{"compound": "ReMo3S8", "space_group": "P-6m2", "method": "PBE+D3(BJ)", "elastic stiffness coefficient c33 [GPa]": 65.74, "elastic stiffness coefficient c44 [GPa]": 23.08}
{"compound": "TaBe12", "space_group": "I4/mmm", "method": "PBEsol", "mass per unit volume [g/cm3]": 4.281, "avg. NN distance rNN [Å]": 2.163, "mean bond length between the Ta site and its 20 nearest neighbours [Å]": 2.680, "experiment": "density 4.18 g/cm³ (tetragonal, theoretical density)"}
{"compound": "Zn2MgS2Te", "space_group": "Imm2", "method": "r2SCAN+D3(BJ)", "CBM effective mass [mₑ]": 0.19}
{"compound": "AlAuLu", "space_group": "F-43m", "method": "PBE", "lowest q = 0 optical phonon frequency ν_opt (minus sign if imaginary) [1/cm]": 124.1}
{"compound": "WS2 (tungsten disulfide)", "system": "2D sheet", "method": "HSE06", "ionization potential (IP) [eV]": 6.07}
{"compound": "Ag3Sb", "space_group": "Pmm2", "method": "PBE", "ΔHf [eV atom⁻¹]": 0.08, "experiment": "formation enthalpy 1.13 kJ/mol (powder, EMF of galvanic cells against temperature)"}
{"compound": "Al5InP3As3", "space_group": "Cm", "method": "PET-MAD-S 1.6 (machine-learned potential)", "ΔHf [eV atom⁻¹]": -0.61}
{"compound": "MgI2", "system": "sheet", "method": "HSE06", "computed smallest direct gap [eV]": 5.285}
{"compound": "Na2FeO3", "space_group": "Cmc21", "method": "LDA+U", "largest local spin magnetic moment μ_spin [μ_B]": 3.199}
{"compound": "Zr2HfGeSe8", "space_group": "Pmm2", "method": "RPBE", "average DOS within approximately ±0.4 eV of the Fermi level [states/eV per atom]": 0.196}
{"compound": "ordered Na0.5Li0.5Ge", "space_group": "Imm2", "method": "PBE", "remark": "doubtful: it includes the strain energy of another functional's geometry", "ΔHf [eV atom⁻¹]": 0.06}
{"compound": "ScMnC2", "space_group": "R-3m", "method": "PBEsol", "average DOS within approximately ±0.2 eV of the Fermi level [states/eV per atom]": 0.494, "mean Fermi velocity ⟨vF⟩ [10⁵ m/s]": 3.643, "spin polarization near EF [%]": 31.17, "largest local spin magnetic moment μ_spin [μ_B]": 1.966}
{"compound": "β′-RuTa", "system": "at p = 3 GPa", "method": "PBEsol", "computed energy band gap [eV]": 0.00}
{"compound": "SnMgPAs", "space_group": "R3m", "method": "PET-MAD-S 1.6 (machine-learned potential)", "elastic stiffness coefficient c44 [GPa]": 19.73, "Poisson's ratio (Voigt–Reuss–Hill average)": 0.320, "longitudinal acoustic velocity (polycrystalline average) [km/s]": 4.527, "S-wave velocity of the polycrystalline material [km/s]": 2.328, "Debye temperature (elastic) [K]": 260.4}
{"compound": "AgSbO2", "space_group": "Pmc21", "method": "PBE", "computed energy band gap [eV]": 0.64}
{"compound": "Zn2CdCaO4", "space_group": "Amm2", "method": "PET-OMat-S (machine-learned potential)", "bulk modulus K [GPa]": 94}